Simulation summary

Calculations on Ba3ZrTi2O9 [Pmm2] (+1.12% shear strain between [100] and [010]) with GGA-PBE yield a computed E_gap of 2.1 eV. Calculations on HfZr3Se8 [P-4m2] (at 1.5 GPa) with LDA yield a ΔV/V_0 of -1.570 %. Calculations on Al1 S4 Ta1 [Cmmm, no. 65] (+2% uniaxial strain along [100]) with GGA-PBEsol yield a lattice parameter a of 8.170 Å, a b lattice parameter of 8.460 Å, a length of lattice vector c of 3.418 Å, a density of 4.725 g/cm³, an average nearest-neighbor distance of 2.373 Å and a minimum distance from S to its nearest neighbors of 2.338 Å. With LDA, we obtain for N3 Ta2 W1 [R32, no. 155] a DOS within ~0.2 eV of E_F of 0.343 states/eV per atom, a Hill-averaged shear modulus G_H of 229.3 GPa, an isotropic Young's modulus in the Voigt–Reuss–Hill (VRH) scheme of 576.6 GPa, an elastic tensor component C11 of 694.6 GPa, an elastic tensor component C12 of 224.9 GPa and an elastic tensor component C13 of 223.7 GPa. As measured, unstrained TiO2 (rutile, P42/mnm) has a smallest direct gap of 3.2 eV. Calculations on rutile TiO2 (+3% uniaxial strain along [001], other dimensions held) with revPBE yield a computed E_g (direct) of 1.795 eV. Calculations on C2 Mo1 Si1 [P-4m2, no. 115] with SevenNet-l3i5 (machine-learned potential) (remark: doubtful: it relaxed to a cell whose proportions differ from the given one's by over 8%; without LO-TO splitting) yield a highest phonon wavenumber at q = 0 (without LO–TO splitting) of 833 cm-1. With SevenNet-0 (machine-learned potential), we obtain for a sheet of GeS (-1.5% uniaxial strain along a shortest lattice vector) a lowest ω_opt(Γ) (< 0 if imaginary) of 58.60 cm-1. With MACE-MPA-0 (machine-learned potential), we obtain for BaCaHf2O6 [Fm-3m] a Hill-averaged shear modulus G_H of 95.60 GPa, an isotropic Young's modulus in the Voigt–Reuss–Hill (VRH) scheme of 240.7 GPa, an elastic tensor component C11 of 325.4 GPa, an elastic tensor component C12 of 86.70 GPa, an elastic tensor component C44 of 82.38 GPa and a ν_H of 0.259. With r²SCAN, we obtain for Sn4S5Se3 [R3m] (-0.75% uniaxial strain along [1-100]) a mean transverse strain ε_trans of 0.173 %. Calculations on Co1 Ni1 Si1 [P3m1, no. 156] with GGA-PBE yield a magnetization M of 0.0 μB/atom. With SevenNet-0 (machine-learned potential), we obtain for Cu1 Nb1 O6 W1 [R3, no. 146] a volume per atom of 12 Å^3/atom. Calculations on Mo1 Si6 W2 [C222, no. 21] (-1.2% biaxial strain in the (010) plane) with LDA yield a ΔE vs. the undeformed cell of 6.601 meV atom⁻¹ and a half-trace of the in-plane stress tensor (compression negative) of -6.735 GPa. With GGA-PBE, we obtain for Ge1 Hf2 N4 [Pm, no. 6] a density of 7.626 g/cm³, an average nearest-neighbor distance of 1.959 Å, a lattice parameter a of 8.158 Å, a b lattice parameter of 3.386 Å, a length of lattice vector c of 8.614 Å and a lattice angle β of the conventional cell of 117.2 degrees. Calculations on a sheet of HfZrS4 with GGA-PBEsol yield an ionization energy of 6.3 eV. With PET-OMat-S (machine-learned potential), we obtain for B1 C1 Fe1 [P63mc, no. 186] (remark: without LO-TO splitting) a highest phonon wavenumber at q = 0 (without LO–TO splitting) of 939 cm-1. With LDA, we obtain for As1 Ga4 N3 [P3m1, no. 156] (-3% uniaxial strain along [1-100]) a mean transverse strain ε_trans of 0.698 %. With CHGNet 0.3.0 (machine-learned potential), we obtain for Mn2 Ni1 O3 [P-3m1, no. 164] (-1.6% uniaxial strain along [0001]) a ΔE vs. the undeformed cell of 0.862 meV atom⁻¹ and a uniaxial stress (+ tensile, − compressive) of -1.583 GPa. Calculations on Nb1 Sn1 Te6 Ti1 [Cm, no. 8] with PBE+D3(BJ) yield a mean Te-site bond distance (CN = 3) of 2.841 Å. With MACE-MPA-0 (machine-learned potential), we obtain for ordered Hf0.6Zr0.4O2 [I4/mmm, no. 139] (+1.5% biaxial strain in the (001) plane) a ΔE vs. the undeformed cell of 9.185 meV atom⁻¹ and a half-trace of the in-plane stress tensor (compression negative) of 8.605 GPa. With SCAN, we obtain for Hf2 Mo1 Si4 Ti1 [Pmmm, no. 47] (at 3 GPa) a computed E_gap of 0.0 eV. With PET-OMat-S (machine-learned potential), we obtain for As2 Ga4 P1 Sb1 [Amm2, no. 38] (remark: without LO-TO splitting) a highest phonon wavenumber at q = 0 (without LO–TO splitting) of 315 cm-1. With PBE+D3(BJ), we obtain for Cl3 In4 P3 [P-1, no. 2] a DOS within ~0.2 eV of E_F of 0.355 states/eV per atom. With vdW-DF-C09, we obtain for Hf1 O8 Ti2 V1 [Cmmm, no. 65] (-1.6% uniaxial strain along [100]) (remark: doubtful) a DOS within ~0.4 eV of E_F of 0.272 states/eV per atom and a spin polarization ratio near the Fermi energy of 91.48 %. With WC, we obtain for spinel ZnIn2O4 [Fd-3m] (+2.4% uniaxial strain along [001]) a ΔE vs. the undeformed cell of 2.803 meV atom⁻¹ and a uniaxial stress (+ tensile, − compressive) of 3.036 GPa. With GGA-PBE, we obtain for Ag1 Co1 [P4/nmm, no. 129] a lowest ω_opt(Γ) (< 0 if imaginary) of 86.21 cm-1. Calculations on La3 O16 V4 Y1 [C222, no. 21] with PBE+U yield a magnetization M of 0.0 μB/atom. Experiment gives ZrO2 (Fm-3m) at ambient pressure a volume of 11.34 Å³/atom (diffraction). Calculations on c-ZrO2 (at 3 GPa) with LDA yield a volume per atom of 11 Å^3/atom. Calculations on Ga2AsBi [P-4m2] (-1.5% biaxial strain in the (110) plane) with AM05 yield a ΔE vs. the undeformed cell of 3.067 meV atom⁻¹ and a half-trace of the in-plane stress tensor (compression negative) of -1.262 GPa. As measured, Mn1 Te1 (P63/mmc) has a formation enthalpy of -108.7 kJ/mol (298 K). Calculations on Mn1 Te1 [Cmcm, no. 63] with GGA-PBEsol yield an enthalpy of formation of 0.0 eV per atom. Calculations on Hf1 O4 Sn1 [P21/m, no. 11] (P21/m order with 40% unlike pairs) with SevenNet-l3i5 (machine-learned potential) yield an enthalpy of formation of -2.5 eV per atom. Calculations on ordered Sc0.5Al0.5N [P4/mmm, no. 123] with GGA-PBE (remark: doubtful) yield a static ε_r of 96. Calculations on Ga3AlO6 [Cm] (-1.6% uniaxial strain along [010]) with GGA-PBE yield a CBM effective mass of 0.27 m_0.